Q: What does r²SCAN give for CaPtWO₆ in P312, no. 149 (remark: doubtful)?
A: The average electron effective mass is 3.52 m_e.

Q: What does HSE06 give for K₄ZnNiSe₄ in C2/m, no. 12?
A: The average distance between Ni and its 4 nearest neighbours is 2.394 angstrom and the average distance between Zn and its 4 nearest neighbours is 2.551 angstrom.

Q: What does AM05 give for Cs₂RbCl₃ in P3̄m1, no. 164?
A: The calculated minimum direct band gap is 4.947 eV.

Task: estimate the MS-PBEl result for CoNi₃ in R3̄m, no. 166 (+1.6% biaxial strain in the (0001) plane).
Answer: magnetic moment 0.96 μ_B/atom
In the lab, unstrained CoNi3 (Fm-3m) shows a saturation moment per atom of 0.9 μB (extrapolated to 0 K and infinite field, magnetic induction).

Task: estimate the r²SCAN result for ordered LiTa₀.₅Nb₀.₅O₃ in Amm2, no. 38 (+0.5% biaxial strain in the (001) plane).
Answer: frequency of the lowest Γ-point optical mode (negative values denote imaginary frequencies) 64.75 1/cm, direction-averaged lattice contribution to the thermal conductivity at 300 K 4.710 W/(m K) and isotopically pure lattice thermal conductivity κ_pure at 300 K, averaged over x, y and z 4.754 W/(m K)

Task: estimate the HSE12s result for hcp cadmium in P6₃/mmc, no. 194.
Answer: mean atomic volume 22.2 Å3/atom
When Cd (P63/mmc) is measured, the volume is 21.59 Å³/atom (diffraction).

Task: estimate the HISS result for Mo2N in R-3m (at 8 GPa).
Answer: calculated energy band gap 0.00 eV
Experiment gives Mo2N (phase not stated) at ambient pressure a band gap of 0 eV (a metal, no gap).

Q: What does optB86b-vdW give for tin monosulfide in Pnma, no. 62 (+2.4% uniaxial strain along [001])?
A: The mean atomic volume is 24.5 Å3/atom.
When unstrained SnS (Pnma) is measured, the volume is 24.54 Å³/atom (diffraction).

Task: estimate the PET-OMAD-S (machine-learned potential) result for HfCuAl in Immm, no. 71.
Answer: frequency of the lowest Γ-point optical mode (negative values denote imaginary frequencies) -41.27 1/cm

Q: What does LDA give for ordered Sc₀.₅Al₀.₅N in R3̄m, no. 166 (at 8 GPa)?
A: The calculated minimum direct band gap is 2.405 eV.

Task: estimate the PBEsol result for SrInGeH in P3m1 (remark: doubtful).
Answer: static dielectric constant ε0 25.8

Task: estimate the SevenNet-l3i5 (machine-learned potential) result for LaNiGa in C2/m, no. 12.
Answer: B0 66 GPa